GdP, (001) thin film, about 8 Å thick, with La for the outermost Gd by DFT (r2SCAN) → magnetic moment 1.16 μB per atom
Ru2CoAl3 (P4/nmm), (1 0 0) slab, 4.1 Å film by hybrid DFT (HSE06) → magnetic moment 0.38 μB per atom
FePt2, (10-10) thin film, about 13 Å thick, with Ru for the outermost Fe by HISS → magnetic moment 1.35 μB per atom
CoNi (C2/m), (0 0 1) slab, 15.1 Å film by DFT (r2SCAN) → magnetic moment 1.28 μB per atom
VSe2 (R3m) by r2SCAN+rVV10 → magnetic moment 0.33 μB per atom
MnCoB2 (Pmc21), (0 1 0) slab, 4.0 Å film by hybrid DFT (HSE06) → magnetic moment 1.00 μB per atom
Yb3Co (Pnma), (100) surface, 3.6 Å film by DFT-PBEsol → magnetic moment 0.18 μB per atom
PdNi (C2/m), (0 0 1) slab, 8.6 Å film by DFT (r2SCAN) → magnetic moment 0.59 μB per atom
YCoSb2 (P4/nmm) by v2-sregTM → magnetic moment 0.25 μB per atom
FeCo4 (I4/m) by DFT-PBEsol → magnetic moment 1.90 μB per atom; vs experimental value: Fe0.2Co0.8 (alloy): saturation moment per atom = 1.95 μB
Ni5Pt3Pd6Al2 (C2) by HSEsol (remark: doubtful) → magnetic moment 0.34 μB per atom
Y2FeGa6 (Fm-3m), (1 1 1) slab, 19.8 Å film by hybrid DFT (HSE06) → magnetic moment 0.27 μB per atom
Fe2Co3Ga (P-3m1), (10-10) slab, 3.4 Å film by DFT (r2SCAN) → magnetic moment 1.86 μB per atom
Rh2Ni (P-3m1), (10-10) slab, 6.8 Å film by hybrid DFT (HSE06) → magnetic moment 0.91 μB per atom
FeCo4Ge, (100) thin film, about 15 Å thick (on the ordered crystal's own axes), with Ni for the outermost Co by DFT (r2SCAN) → magnetic moment 1.38 μB per atom
Fe2Pt, (001) thin film, about 11 Å thick, with Cu for the outermost Fe by hybrid DFT (HSE06) → magnetic moment 1.72 μB per atom
Ta2NiS4 (P-3m1) by HSE06+D3(BJ) → magnetic moment 0.25 μB per atom
Mn3Co2 (C2/m), (0 0 1) slab, 11.6 Å film by DFT-PBEsol (remark: doubtful) → magnetic moment 0.53 μB per atom
Rh3Ni4, (001) thin film, about 12 Å thick ({100} on the underlying cubic axes), with Co for the outermost Rh by DFT (r2SCAN) → magnetic moment 1.13 μB per atom
Rb2IrO2F4 (C2/m), (1 1 0) slab, 20.7 Å film by DFT (LDA) → magnetic moment 0.11 μB per atom
HfIrCoAl (I-4m2) by HISS → magnetic moment 0.25 μB per atom
Heusler Co2FeGe by LAK → magnetic moment 1.50 μB per atom; vs experimental value: saturation moment per atom = 1.525 μB (polycrystal, magnetometry)
W2MoCrN4 (P-62m) by DFT-PBEsol → magnetic moment 0.01 μB per atom
K2PuCl6 (C2/m) by LDA+U → magnetic moment 0.44 μB per atom
NdBr3 (Cmcm), sheet, 2 layers by r2SCAN+D3(BJ) → magnetic moment 0.75 μB per atom
MnSc2FeO6 (R-3) by DFT (r2SCAN) (remark: not the ground state) → magnetic moment 0.70 μB per atom
VPd3 (Pm-3m), (1 1 1) slab, 11.1 Å film by hybrid DFT (HSE06) → magnetic moment 0.50 μB per atom
CaCoF4 (I41/a), (1 0 1) slab, 9.4 Å film by PBEsol+U → magnetic moment 0.50 μB per atom
V4O2H7F (P1) by DFT (r2SCAN) → magnetic moment 0.57 μB per atom
YFe2Ge2 (I4/mmm), (1 0 0) slab, 3.9 Å film by DFT (r2SCAN) → magnetic moment 0.89 μB per atom
ScMnRh2 (Fm-3m) by hybrid DFT (HSE06) → magnetic moment 1.19 μB per atom
GdY3Cu2O8 (Amm2) by DFT-PBEsol → magnetic moment 0.50 μB per atom